{"compound": "Os2Be3Si (osmium beryllium silicide)", "space_group": "C2, monoclinic", "method": "DFT-PBEsol", "heat of formation [eV/atom]": -0.27}
{"compound": "silver(I) nitrite", "space_group": "Imm2, orthorhombic", "method": "HSE06+D3", "net magnetic moment μ [μB/atom]": 0.00}
{"compound": "SrMgSb2 (strontium magnesium antimonide)", "space_group": "P4/nmm, tetragonal", "method": "DFT-r2SCAN", "ρ [g cm⁻³]": 4.89, "E_hull (compound itself excluded from the hull) [meV per atom]": 31, "cohesive energy (E_coh) [eV/atom]": 3.01, "Fermi-level density of states [per eV per atom]": 0.19}
{"compound": "nitronium nitrate (nitrogen(V) oxide)", "space_group": "P63/mmc, hexagonal", "method": "r2SCAN+D4", "volume per atom [Å³ per atom]": 11.6, "observed": "volume = 11.89 Å³/atom (diffraction)"}
{"compound": "Ba2Sb2HCl", "space_group": "Pm, monoclinic", "method": "r2SCAN+rVV10", "net magnetic moment μ [μB/atom]": 0.00}
{"compound": "BaTb2ZnO5 (barium terbium zinc oxide)", "space_group": "Pnma, orthorhombic", "method": "DFT-r2SCAN", "static dielectric constant κ": 19.4}
{"compound": "LuBr2F", "space_group": "Immm, orthorhombic", "method": "DFT-HSE06", "theoretical Eg^dir [eV]": 5.32}
{"compound": "Cs2Na3(CN2)2(N3)", "space_group": "Fmmm, orthorhombic", "method": "DFT-r2SCAN", "ρ [g cm⁻³]": 3.35, "E_hull (compound itself excluded from the hull) [meV per atom]": 56, "cohesive energy (E_coh) [eV/atom]": 4.22}
{"compound": "LiTb3SnTe3 (lithium terbium tin telluride)", "space_group": "Pm-3m, cubic", "method": "DFT-r2SCAN", "volume per atom [Å³ per atom]": 29.5}
{"compound": "Rb2ZnSiTe4", "space_group": "I-42m, tetragonal", "method": "DFT-r2SCAN", "ρ [g cm⁻³]": 4.68, "E_hull (compound itself excluded from the hull) [meV per atom]": 7, "cohesive energy (E_coh) [eV/atom]": 2.84}
{"compound": "CsBa2SnS4Cl", "space_group": "I4/mcm, tetragonal", "method": "DD-r2SCANH with spin-orbit coupling", "difference between the lowest direct and fundamental band gaps (E_dir − Eg) in DD-r2SCANH [eV]": 0.07}
{"compound": "CaY3Pd4", "space_group": "Im-3m", "method": "DFT-r2SCAN", "net magnetic moment μ [μB/atom]": 0.00}